Simulation summary

| Formula | Space group | System | Functional | Remark | Result | measured |
|---|---|---|---|---|---|---|
| NiAs-type MgSe | - | - | DFT-r2SCAN | - | bulk modulus B 66 GPa | MgSe (Fm-3m): bulk modulus 62.8 GPa (powder, energy-dispersive X-ray diffraction under pressure) |
| RhAl2Cu2 | P4/m | - | PET-MAD-S 1.6 (machine-learned potential) | doubtful: it relaxed to a cell whose proportions differ from the given one's by over 8% | average volume per atom 12.8 Å3/atom | - |
| YCoIn5 | P4/mmm | +1.6% uniaxial strain along [001] | DFT-r2SCAN | - | electronic density of states near the Fermi level (within about 0.2 eV) 0.337 states/eV per atom; energy difference ΔE with respect to the unstrained lattice 1.900 meV atom⁻¹; σ_uniaxial (tensile > 0) 1.657 GPa | - |
| Hf3PdCoAuAl3 | P-6 | - | DFT-PBEsol | - | electronic density of states near the Fermi level (within about 0.2 eV) 0.367 states/eV per atom | - |
| K3Ag2AuAs2 | C2/m | -2.4% biaxial strain in the (001) plane | DFT-r2SCAN | - | directional harmonic mean hole mass ⟨1/m_h*⟩⁻¹ 0.397 m_e; energy difference ΔE with respect to the unstrained lattice 5.103 meV atom⁻¹; average in-plane stress (tensile positive) -1.278 GPa | - |
| ZrIr7 | Fm-3m | - | r2SCAN+SOC | - | electronic density of states near the Fermi level (within about 0.2 eV) 0.724 states/eV per atom | - |
| tetragonal SrMoO4 | - | - | DFT-HSE06 | - | calculated E_gap 5.23 eV | - |
| SnMgSSe | - | freestanding sheet, +1.5% biaxial strain in its plane | DFT-r2SCAN | - | CBM effective mass 0.23 m_e | - |
| C7H5F2NO | P21 | at 6 GPa | r2SCAN+D3(BJ) | - | average volume per atom 7.9 Å3/atom | C7H5F2NO (P21) at ambient pressure: volume 10.34 Å³/atom (123 K, diffraction) |
| LaAlSe2 | Cm | at 3 GPa | r2SCAN0 | - | energy at which optical absorption first reaches 10 per micrometre 2.464 eV; reflectance R at λ = 589 nm 33.17 %; real refractive index (589 nm) 3.712; optical extinction coefficient at a wavelength of 589 nm 0.120; real refractive index (193 nm) 2.743; optical extinction coefficient at a wavelength of 193 nm 2.092 | - |
| Pt4Mn3Fe | I4/mmm | - | DFT-PBEsol | not the ground state | formation energy from the elements -0.20 eV atom⁻¹ | - |
| Mn6In2N | P4/mmm | - | PET-OMat-S (machine-learned potential) | without LO-TO splitting | ω_max(Γ) 520 1/cm | - |